DFT results

[DFT (LDA)] beta-Ge3N4: mean high-frequency relative permittivity = 4.986, directionally averaged long-wavelength refractive index = 2.233, birefringence Δn (ne − no) = 0.028 [measured: Ge3N4 (Fd-3m): refractive index = 2.4 (Brillouin scattering combined with laser ultrasonics)]
[r2SCAN+D3(BJ)] RbScF2Cl2 (space group P4/mmm): mean high-frequency relative permittivity = 2.563, directionally averaged long-wavelength refractive index = 1.601, birefringence Δn (ne − no) = 0.126
[DFT-PBEsol] MgZn7S4O4 (space group Cm) (remark: doubtful): mean high-frequency relative permittivity = 5.580, directionally averaged long-wavelength refractive index = 2.362
[DFT-PBEsol] ordered In0.25Ga0.75P (space group P3m1), -2.4% biaxial strain in the (10-10) plane (remark: doubtful): mean high-frequency relative permittivity = 10.44, directionally averaged long-wavelength refractive index = 3.231
[DFT-PBEsol] InAl2P2As (space group Imm2) (remark: doubtful): mean high-frequency relative permittivity = 9.683, κl,avg (300 K) = 23.72 W/(m·K), mean phonon thermal conductivity κph at 300 K, excluding phonon-isotope scattering = 23.75 W/(m·K), directionally averaged long-wavelength refractive index = 3.112
[r2SCAN+D3(BJ)] Sc2S3 (space group Fddd): mean high-frequency relative permittivity = 7.084, directionally averaged long-wavelength refractive index = 2.662
[DFT-PBEsol] MgIn2Te4 (space group I-42m) (remark: doubtful): mean high-frequency relative permittivity = 9.673, directionally averaged long-wavelength refractive index = 3.110
[DFT-r2SCAN] FrRb3TeSe (space group I2_12_12_1): mean high-frequency relative permittivity = 3.283, directionally averaged long-wavelength refractive index = 1.812
[DFT-PBEsol] Ba3PCl3 (space group Pm-3m) (remark: doubtful): mean high-frequency relative permittivity = 5.303, κl,avg (300 K) = 2.394 W/(m·K), mean phonon thermal conductivity κph at 300 K, excluding phonon-isotope scattering = 2.401 W/(m·K), directionally averaged long-wavelength refractive index = 2.303
[DFT-r2SCAN] SrZn2Cl5F (space group Cm): mean high-frequency relative permittivity = 2.495, directionally averaged long-wavelength refractive index = 1.579
[DFT-r2SCAN] Nb3N5 (space group Cmcm): mean high-frequency relative permittivity = 11.47, directionally averaged long-wavelength refractive index = 3.387
[DFT-r2SCAN] RbCuS (space group I4/mmm), started as I4/mmm: mean high-frequency relative permittivity = 3.288, directionally averaged long-wavelength refractive index = 1.813, birefringence Δn (ne − no) = -0.215
[DFT-PBEsol] YSF (space group Pnma): mean high-frequency relative permittivity = 4.610, directionally averaged long-wavelength refractive index = 2.147
[DFT-PBEsol] pyrochlore Sc2Si2O7 (space group Fd-3m): mean high-frequency relative permittivity = 4.459, directionally averaged long-wavelength refractive index = 2.112, birefringence Δn (ne − no) = 0.000 [measured: Sc2Si2O7 (thortveitite, C2/m): refractive index = 1.793 (single crystal, at 589 nm, middle principal value)]
[r2SCAN+D3(BJ)-ATM] SrCdSn2O6 (space group R3): mean high-frequency relative permittivity = 3.957, directionally averaged long-wavelength refractive index = 1.989, birefringence Δn (ne − no) = -0.055
[SOGGA] Hg3Al3S3I2Br (space group P31m) (remark: doubtful): mean high-frequency relative permittivity = 6.562, directionally averaged long-wavelength refractive index = 2.562
[DFT-PBEsol] CuAl3P2Se2 (space group P-4m2) (remark: doubtful): mean high-frequency relative permittivity = 8.300, directionally averaged long-wavelength refractive index = 2.881
[DFT-PBEsol] Fr2BaPbF6 (space group R3): mean high-frequency relative permittivity = 2.678, directionally averaged long-wavelength refractive index = 1.637, birefringence Δn (ne − no) = -0.006
[DFT (LDA)] KAsF4 (space group C2), +1.5% biaxial strain in the (001) plane: mean high-frequency relative permittivity = 2.216, directionally averaged long-wavelength refractive index = 1.489
[EV93] CsK2Cu3As2 (space group R-3m), at 2 GPa (remark: doubtful): mean high-frequency relative permittivity = 7.717, directionally averaged long-wavelength refractive index = 2.778
[HLE16] BeZn2CdSeTe3 (space group Pm), at 8 GPa: mean high-frequency relative permittivity = 6.115, directionally averaged long-wavelength refractive index = 2.473
[GAM] Zn2GeO4 (space group I-42m), on the lattice of Zn2SiO4: mean high-frequency relative permittivity = 3.369, directionally averaged long-wavelength refractive index = 1.835, birefringence Δn (ne − no) = 0.001 [measured: unstrained Zn2GeO4 (hexagonal, R-3): refractive index = 1.802 (at 589 nm, along c)]
[DFT-r2SCAN] CaGaAsO (space group P6_3mc) (remark: doubtful: two programs disagree under PBEsol): mean high-frequency relative permittivity = 6.901, directionally averaged long-wavelength refractive index = 2.627, birefringence Δn (ne − no) = -0.574
[DFT-r2SCAN] Li3YSc2S3Te3 (space group P31m): mean high-frequency relative permittivity = 6.419, directionally averaged long-wavelength refractive index = 2.534